Calculated properties

Within r2SCAN, LiYS2 (I-42d) (remark: without LO-TO splitting) is found to have a highest-frequency Γ mode without LO–TO splitting of 323 1/cm.
cubic Ag5Sr (#216) (P = 1.5 GPa) was studied in PET-OMat-S (machine-learned potential) (remark: without LO-TO splitting), where its highest-frequency Γ mode without LO–TO splitting equals 214 1/cm.
Within PET-MAD-S 1.6 (machine-learned potential), PbGeSeTe (R3m) (remark: without LO-TO splitting) is found to have a highest-frequency Γ mode without LO–TO splitting of 162 1/cm.
tetragonal Co2MgP2 (#139) was studied in r2SCAN (remark: without LO-TO splitting), where its highest-frequency Γ mode without LO–TO splitting equals 524 1/cm.
Within PBEsol, rhombohedral Cl6HgNa2Pb (#146) (uniaxial strain ε = -1.5% along [1-100]) (remark: without LO-TO splitting) is found to have a highest-frequency Γ mode without LO–TO splitting of 239 1/cm.
Within PET-OMat-S (machine-learned potential), hexagonal AgGaPd (#187) (lattice parameters set to MgPdGa values) (remark: without LO-TO splitting) is found to have a highest-frequency Γ mode without LO–TO splitting of 191 1/cm.
rhombohedral CrF6Pb (#148) (lattice parameters set to CaCrF6 values) was studied in SevenNet-0 (machine-learned potential) (remark: without LO-TO splitting), where its highest-frequency Γ mode without LO–TO splitting equals 424 1/cm.
alpha-N2SZr2 was studied in r2SCAN (remark: without LO-TO splitting), where its highest-frequency Γ mode without LO–TO splitting equals 590 1/cm.
monoclinic AlCu2 (#11) was studied in PET-OMAD-S (machine-learned potential) (remark: without LO-TO splitting), where its highest-frequency Γ mode without LO–TO splitting equals 311 1/cm.
monoclinic PtS3SeSn (#8) (uniaxial strain ε = +3% along [001]) was studied in r²SCAN+D3(BJ) (remark: without LO-TO splitting), where its highest-frequency Γ mode without LO–TO splitting equals 328 1/cm.
Within MACE-MPA-0 (machine-learned potential), hexagonal CsO2Sc (#194) (remark: without LO-TO splitting) is found to have a highest-frequency Γ mode without LO–TO splitting of 526 1/cm.
rhombohedral CsLuO2 (#166) was studied in PET-MAD-S 1.6 (machine-learned potential) (remark: without LO-TO splitting), where its highest-frequency Γ mode without LO–TO splitting equals 462 1/cm.
Within r2SCAN, rhombohedral Ba2BiO6Sc (#148) (+2% equibiaxial strain in (0001)) (remark: without LO-TO splitting) is found to have a highest-frequency Γ mode without LO–TO splitting of 680 1/cm.
Mg4S2SeTe (Cm) was studied in r2SCAN (remark: without LO-TO splitting), where its highest-frequency Γ mode without LO–TO splitting equals 331 1/cm.
Within PBEsol, wurtz-kesterite Ag2S4SiZn (uniaxial strain ∥ [001]: -3%, transverse dimensions constant) (remark: without LO-TO splitting) is found to have a highest-frequency Γ mode without LO–TO splitting of 524 1/cm.
Within PBEsol, orthorhombic PtSi (uniaxial strain ε = -1% along [001]) (remark: without LO-TO splitting) is found to have a highest-frequency Γ mode without LO–TO splitting of 407 1/cm.
rutile HfO2 (P = 2.5 GPa) was studied in HSE06 (remark: without LO-TO splitting), where its highest-frequency Γ mode without LO–TO splitting equals 816 1/cm. When HfO2 (P21/c) at ambient pressure is measured, the highest zone-centre phonon is 773 cm⁻¹ (Raman scattering).
monoclinic BaHfNa2SSe3 (#8) was studied in MACE-MPA-0 (machine-learned potential) (remark: without LO-TO splitting), where its highest-frequency Γ mode without LO–TO splitting equals 344 1/cm.
Within PET-OMAD-S (machine-learned potential), Y2PtAg (Fm-3m) (remark: without LO-TO splitting) is found to have a highest-frequency Γ mode without LO–TO splitting of 177 1/cm.
hcp Al (P63/mmc) (+1.6% uniaxial strain along [0001], other dimensions held) was studied in LDA (remark: without LO-TO splitting), where its highest-frequency Γ mode without LO–TO splitting equals 300 1/cm.
Within r2SCAN, monoclinic As2AuGe (#12) (P = 10 GPa) (remark: without LO-TO splitting) is found to have a highest-frequency Γ mode without LO–TO splitting of 243 1/cm.
Within PBEsol, orthorhombic AlN6Sc4Y (#38) (remark: without LO-TO splitting) is found to have a highest-frequency Γ mode without LO–TO splitting of 647 1/cm.
trigonal AlAs4Ga5N2 (#156) was studied in r2SCAN (remark: without LO-TO splitting), where its highest-frequency Γ mode without LO–TO splitting equals 633 1/cm.
Within r²SCAN+D3(BJ), monoclinic SSeTe2Zr2 (#6) (remark: without LO-TO splitting) is found to have a highest-frequency Γ mode without LO–TO splitting of 288 1/cm.